Calculated properties

| Formula | Symmetry | Case | measured | Theory | Remark | Result |
|---|---|---|---|---|---|---|
| cubic Ni1 Rh3 | Pm3̄m | Pt substitutional on Ni, 1 in 8 | - | HSE06 | - | density of electronic states g(E) within roughly 0.4 eV on either side of the Fermi level 0.711 states/eV per atom; near-E_F spin polarization -27.35 %; largest single-site spin moment (m_max) 1.273 Bohr magnetons |
| Cu1 Ni1 | - | (001) surface slab, about 12 Å thick, with Mn for the outermost Cu | - | PBEsol | - | electron work function 4.6 eV |
| monoclinic Al1 In3 La4 Se8 | Cm | - | - | PET-OMat-S (machine-learned potential) | - | compression modulus 53 GPa |
| monoclinic Rh1 Si2 | C2/m | - | - | PBEsol | - | density of electronic states g(E) within roughly 0.4 eV on either side of the Fermi level 0.277 states/eV per atom |
| CaNiPd3Ga6 | P-6m2 | - | - | PET-OMat-S (machine-learned potential) | - | VRH shear modulus G 23.78 GPa; VRH-averaged elastic modulus E 65.96 GPa; elastic constant C11 121.0 GPa; elastic constant C12 82.74 GPa; elastic constant C13 87.25 GPa; elastic constant C33 116.4 GPa |
| hexagonal C2 Nb4 P1 Si1 | P6̄m2 | As substitutional on Si, 1 in 4 | - | PBEsol+DMFT | - | largest persistent d-electron local moment in the paramagnet 0.060 Bohr magnetons; maximum instantaneous local moment of a d shell 1.688 Bohr magnetons |
| Hf5CN4 | C2/m | - | - | MACE-MPA-0 (machine-learned potential) | without LO-TO splitting | highest phonon wavenumber at q = 0 (without LO–TO splitting) 530 1/cm |
| orthorhombic In2 S3 | Cmc2₁ | two-dimensional (2D) nanosheet, 2 layers | bulk In2 S3 (I41/amd): band gap 2.1 eV | LDA | - | theoretical energy band gap 1.4 eV |
| Ca1 Y3 | - | (0001) surface slab, about 11 Å thick ({0001} on the underlying hexagonal axes) | - | SG4 | - | electron work function 3.1 eV |
| hexagonal C1 Li2 O3 | P6₃/mcm | neutral O self-interstitial, 36-atom cell | undoped C1 Li2 O3 (C2/c): optical gap 7.5 eV (roughly, between 7.1 and 7.6 eV by the onset's assumed shape, at 295 K, by reflection electron energy loss spectroscopy) | DD-PBE0 | - | theoretical max. energy gap near E_F 8.341 eV; theoretical occupied-unoccupied gap 8.341 eV |
| Zn3Al | I4/mmm | - | - | PBEsol | - | density of electronic states g(E) within roughly 0.4 eV on either side of the Fermi level 0.319 states/eV per atom |
| hexagonal In3 Pd2 Pt1 Y3 | P6̄2m | (101̄0) surface, 19.7 Å film | - | HSE12s | doubtful: it includes the strain energy of another functional's geometry | surface energy γ 1.3 J m-2 |
| TlSbP2S6 | P21 | Cd substituting for Tl, 1 in 4 | - | AM05 | doubtful: it includes the strain energy of another functional's geometry | ΔE_sub 1.3 eV |
| tetragonal Ag1 Al1 Co1 Ti1 | P4mm | (110) surface, 8.0 Å film | - | HSE06 | doubtful: it includes the strain energy of another functional's geometry | surface energy γ 1.4 J m-2 |
| TiAs2-type HfSb₂ | - | (010) surface, 18.7 Å film | - | HISS | - | theoretical energy band gap 0.0 eV |
| MoReS2Se2 | Pm | sheet, 1 layer | - | r2SCAN+D3(BJ) | - | E_f -0.5 eV per atom |
| tetragonal Co2 Fe1 S4 | I4₁/amd | neutral missing S atom, 28-atom cell | - | r2SCAN | - | avg. 1NN radial relaxation around the defect (+ outward, − inward) -0.105 Å; max. displacement of host atoms 0.372 Å |
| hexagonal Al2 Rh1 Zr6 | P6̄2m | - | - | HISS | - | density of electronic states g(E) within roughly 0.4 eV on either side of the Fermi level 0.772 states/eV per atom |
| monoclinic Ba2 Bi1 N1 Sr1 | P2/m | S substitutional on Bi, 1 in 6 | - | PBEsol | doubtful: the result may have an error that comes from the set-up or the analysis | mean dopant–neighbour distance over the 12 closest atoms 3.690 Å |
| trigonal Cd2 Ra1 Sb2 | P3̄m1 | - | - | HSE06 | - | E_f -0.6 eV per atom |
| trigonal Al3 Ni2 Pt1 | P3̄m1 | (101̄0) surface, 7.2 Å film | - | PBEsol | doubtful | density of electronic states g(E) within roughly 0.2 eV on either side of the Fermi level 0.468 states/eV per atom |
| monoclinic As8 Mo2 Nb1 Ta1 | Pm | - | - | r2SCAN | - | density of electronic states g(E) within roughly 0.4 eV on either side of the Fermi level 0.330 states/eV per atom; energy of mixing ΔE_mix (reference states: NbMoAs₄ and TaMoAs₄, both in space group P2/m) 0.007 meV atom⁻¹ |
| tetragonal Al1 Mo1 Ni2 | P4/mmm | (110) surface, 7.6 Å film | - | LDA | - | electron work function 4.8 eV |
| tetragonal Nb2 Si1 | I4/mcm | (101) surface, 5.9 Å film | - | PBEsol | - | electron work function 3.9 eV |